DFT results

GeSc2Se4 [Fd-3m], (100) surface plane
functional: r²SCAN+rVV10
surface energy γ: 0.58 J/m2

Fe9Mn3Rh [P1], (04-1) surface plane
functional: r²SCAN
surface energy γ: 2.26 J/m2

Br24Cs16Hg7I8Mg [Cm]
functional: HSEsol
calculated electronic band gap: 3.61 eV

P2SrZn2 [P-3m1], (10-11) surface plane
functional: HSE06, as a correction to r²SCAN+rVV10
HSE06-calculated ionization energy (IE): 3.82 eV
E_vac − E_CBM (HSE06, most stable face): 2.37 eV
measured: P2SrZn2 (P-3m1): ionisation energy 5 eV (powder, photoelectron yield spectroscopy)

V2SiC [P63/mmc]
functional: r²SCAN, harmonic
minimum optical phonon frequency at q = 0 (r2SCAN, imaginary given as negative): 140 cm-1
r2SCAN maximum zone-center phonon frequency without the nonanalytic correction: 681 cm-1
lowest r2SCAN phonon frequency at zone-boundary points q = G/2 (negative if imaginary): 85 cm-1
r2SCAN most negative phonon frequency (0 if no imaginary modes): 0 cm-1
maximum phonon frequency (r2SCAN): 688 cm-1
average phonon frequency ⟨ω⟩ calculated with r2SCAN: 375 cm-1

Cu9Si4Sr [I4/mcm], (101) surface plane
functional: r²SCAN
surface energy γ: 1.48 J/m2

C2SiTa4 [P63/mmc]
functional: r²SCAN
crystal density: 13.44 g cm⁻³
signed distance to the hull of all other phases (positive above): 79 meV per atom
E_coh per atom: 8.01 eV atom⁻¹
DOS(E_F): 0.38 per eV per atom

HfNb2O24P6Sn [R3]
functional: r²SCANh
calculated minimum direct energy gap: 4.56 eV
calculated E_gap with SO coupling: 4.50 eV
crystal density: 3.56 g cm⁻³
signed distance to the hull of all other phases (positive above): 1 meV per atom

Zr15SnO32 [Im-3m], no spin
functional: r²SCAN
crystal density: 6.30 g cm⁻³
E_coh per atom: 7.27 eV atom⁻¹

B4Mn2Ti [Immm]
functional: PBEsol
bulk modulus K: 266 GPa

rock-salt CaS [Fm-3m]
functional: HSE06
calculated minimum direct energy gap: 4.32 eV
measured: smallest direct gap 5.3 eV

C4Nb4Ti [Cm]
functional: r²SCAN
average volume per atom: 12.2 Å³/atom

CaLaAl3O7 [P21], (10-1) surface
functional: r²SCAN
surface energy γ: 1.08 J/m2

LiHf24Si15 [Imm2], dilute Li solute
functional: r²SCAN
remark: with the Li on Hf
dopant heat of solution ΔH_sol: 0.75 eV
dissolution energy per dopant atom at saturation: 0.82 eV
solute misfit volume ΔV: -2.8 Å^3
dopant–vacancy binding energy: 0.45 eV

CdHg3Se4 [Pmn21], point defect S_i
functional: the study of a defect (r²SCAN, against HSE06's band edges)
ΔH_f of the defect at E_F = E_VBM + E_g/2 in its most favorable growth limit: 0.66 eV
energy to form the interstitial from its elemental reservoir at a mid-gap Fermi level: 0.57 eV

Cr4Sn3AsP8O32 [Cm]
functional: r²SCAN+U
remark: the magnetic order is undecided
magnetic moment per atom: 0.31 μ_B/atom

Ba2Zn6Ge3 [P-62m], (10-10) surface
functional: r²SCAN
surface energy γ: 0.60 J/m2

Cu3InO6 [Cmmm]
functional: r²SCAN
formation energy from the elements: -0.89 eV atom⁻¹

AgCF3O3Te [R-3]
functional: r²SCAN+rVV10
average volume per atom: 17.0 Å³/atom

Al11CdMg17 [Cm]
functional: r²SCAN
formation energy from the elements: -0.02 eV atom⁻¹

CdCu2GeS2Te2 [C2]
functional: an optimally tuned hybrid (PBE-based)
optimally tuned short-range exact-exchange fraction: 26.1 %
spread Ω of the Wannier function used in the optimal tuning: 0.74 Å²

Al2SiTe [I-42d]
functional: HSE06
calculated minimum direct energy gap: 1.57 eV

RbNa5Bi2 [Immm]
functional: r²SCAN+rVV10
elongation of the Wulff polyhedron: 1.06
flatness of the equilibrium crystal shape: 1.1
area fraction of the dominant facet family in the Wulff shape: 22 %
average surface energy γ_avg of the Wulff particle: 0.32 J/m2
formation energy of a 5 nm nanoparticle: -0.341 eV atom⁻¹
Wulff shape sphericity Ψ: 0.95

Cu7O12Sr [Im-3]
functional: r²SCAN
magnetic moment per atom: 0.00 μ_B/atom